Simulation summary

formula	symmetry	case	functional	remark	result	measured
tetragonal caesium superoxide	-	-	GGA-PBEsol	-	spin moment of O 0.31 μB	-
skutterudite rhodium triantimonide	-	-	rev-vdW-DF2	-	isotropic shear modulus 52.9 GPa; isotropic Young's modulus 133 GPa; isotropic Poisson's ratio 0.257; elastic constant C11 178 GPa; elastic constant C12 47.6 GPa; elastic constant C13 47.6 GPa	-
zircon-type neodymium orthovanadate	-	-	B3LYP	-	highest phonon at Γ with LO-TO splitting 953 cm⁻¹	-
Na2CdSnS4	C2	on the r2SCAN+rVV10 structure	QSGW with the vertex	-	calculated band gap 3.78 eV	-
C-type dysprosium sesquioxide	-	-	PBE0	-	formation energy -3.74 eV per atom	formation enthalpy = -1864 kJ/mol, or -3.863 eV/atom (powder, 298.15 K, assessed combustion and solution calorimetry)
AuI	P42/ncm	-	RPBE	it relaxed far from the starting structure	calculated band gap 2.71 eV	-
manganese(II) metasilicate clinopyroxene	-	-	revTPSS, Reuss's bound, as under hydrostatic pressure	-	bulk modulus 74 GPa	bulk modulus = 102 GPa (clinopyroxene P21/c)
ferroelectric tin hexathiohypodiphosphate	-	-	GGA-PBE	-	lattice constant a 6.662 Å; lattice constant b 7.702 Å; lattice constant c 11.910 Å; cell angle β 123.90 degrees	a = 9.378, b = 7.488, c = 6.513 Å (ferroelectric monoclinic Pn, Pn setting, x-ray diffraction, on the paper's own axes)